Calculated properties

Formula  Symmetry  System  Functional  Remark  Result  lab value
TiIrCo2  P4/mmm  +0.5% biaxial strain in the (110) plane  r2SCAN  -  lattice parameter a 3.665 Å; c 3.682 Å; calculated density 12.02 g/cm^3; mean nearest-neighbour (NN) spacing 2.581 Å; shortest Co–neighbor distance in the first coordination shell 2.581 Å; distance from cobalt to the furthest atom in its first coordination sphere 2.602 Å  -
AlBN₂  P3m1, trigonal  at 2 GPa  PBEsol  -  lattice parameter a 2.843 Å; c 4.660 Å; calculated density 3.350 g/cm^3; mean nearest-neighbour (NN) spacing 1.638 Å; shortest N–neighbor distance in the first coordination shell 1.515 Å; distance from nitrogen to the furthest atom in its first coordination sphere 1.886 Å  -
Cs₄K₂Ni₂O₅  C2/m, monoclinic  -  PBE+U  -  lattice parameter a 7.149 Å; unit cell dimension b 12.07 Å; c 7.104 Å; conventional unit-cell parameter β 93.40 degrees  -
In₂GaAlO₆  R3, rhombohedral  -  PBE  -  lattice parameter a 5.265 Å; c 13.80 Å; calculated density 6.353 g/cm^3; mean nearest-neighbour (NN) spacing 1.976 Å; shortest O–neighbor distance in the first coordination shell 1.906 Å; distance from oxygen to the furthest atom in its first coordination sphere 2.290 Å  -
In₂V₂O₃S₃  C2, monoclinic  +0.8% biaxial strain in the (001) plane  PBE  -  lattice parameter a 10.91 Å; unit cell dimension b 5.807 Å; c 6.251 Å; calculated density 4.590 g/cm^3; mean nearest-neighbour (NN) spacing 2.152 Å; shortest O–neighbor distance in the first coordination shell 1.898 Å  -
β-Mn2V2O7  C2/m  +1% biaxial strain in the (100) plane  r2SCAN  doubtful  lattice parameter a 6.328 Å; distance from manganese to the furthest atom in its first coordination sphere 2.194 Å  Mn2V2O7 (beta, monoclinic, C2/m): a = 6.713, b = 8.725, c = 4.969 Å (diffraction, on the paper's own axes)
HfZrNbN₃  Imm2, orthorhombic  +1% uniaxial strain along [100]  PBEsol  -  lattice parameter a 3.197 Å; unit cell dimension b 4.457 Å; c 9.483 Å; calculated density 9.946 g/cm^3; mean nearest-neighbour (NN) spacing 2.216 Å; shortest Hf–neighbor distance in the first coordination shell 2.196 Å  -
ordered NiGe₀.₁₂₅Si₀.₈₇₅  Pm, monoclinic  +1% biaxial strain in the (100) plane  PBEsol  -  lattice parameter a 5.512 Å; unit cell dimension b 3.362 Å; c 10.45 Å; calculated density 6.334 g/cm^3; mean nearest-neighbour (NN) spacing 2.281 Å; shortest Ge–neighbor distance in the first coordination shell 2.332 Å  -
Cu₄In₃AlO₈  C2/m, monoclinic  -0.75% biaxial strain in the (001) plane  PBEsol  -  lattice parameter a 11.52 Å; unit cell dimension b 3.157 Å; c 11.24 Å; calculated density 6.181 g/cm^3; mean nearest-neighbour (NN) spacing 1.891 Å; shortest Cu–neighbor distance in the first coordination shell 1.805 Å  -
Au₂CuSn₃  C2/m, monoclinic  -1% uniaxial strain along [010]  PBEsol  -  lattice parameter a 22.34 Å; unit cell dimension b 4.220 Å; c 5.367 Å; calculated density 10.68 g/cm^3; mean nearest-neighbour (NN) spacing 2.703 Å; shortest Cu–neighbor distance in the first coordination shell 2.679 Å  -
ordered Ga₀.₅Al₀.₅Sb  Cm, monoclinic  -  LDA  -  lattice parameter a 15.99 Å; unit cell dimension b 4.300 Å; c 10.26 Å; calculated density 4.994 g/cm^3; mean nearest-neighbour (NN) spacing 2.630 Å; conventional unit-cell parameter β 105.9 degrees  -
Co₄HfZrSi₄  Cmmm, orthorhombic  -  PBE  -  lattice parameter a 5.283 Å; unit cell dimension b 9.637 Å; c 5.282 Å; calculated density 7.629 g/cm^3; mean nearest-neighbour (NN) spacing 2.370 Å  -
VSnS4  Cmmm  at 3 GPa  PBEsol  -  lattice parameter a 7.928 Å; unit cell dimension b 7.967 Å; c 3.710 Å; calculated density 4.222 g/cm^3; mean nearest-neighbour (NN) spacing 2.350 Å; shortest V–neighbor distance in the first coordination shell 2.308 Å  -
MnS (manganese(II) sulfide)  I-4m2, tetragonal  +1% biaxial strain in the (001) plane  PBE  -  lattice parameter a 3.957 Å; c 5.315 Å; calculated density 3.473 g/cm^3; mean nearest-neighbour (NN) spacing 2.383 Å; shortest S–neighbor distance in the first coordination shell 2.383 Å; distance from sulfur to the furthest atom in its first coordination sphere 2.383 Å  unstrained MnS (Fm-3m): density = 4 g/cm³
HfZrO4  C2/m  C2/m order with 25% unlike pairs  r2SCAN  -  lattice parameter a 11.31 Å; unit cell dimension b 3.997 Å; c 7.996 Å; calculated density 6.551 g/cm^3; mean nearest-neighbour (NN) spacing 2.057 Å; conventional unit-cell parameter β 110.6 degrees  -
PdNiGe₂  Pmn2₁, orthorhombic  -  PBEsol  -  lattice parameter a 3.514 Å; unit cell dimension b 5.538 Å; c 5.982 Å; calculated density 8.854 g/cm^3; mean nearest-neighbour (NN) spacing 2.406 Å  -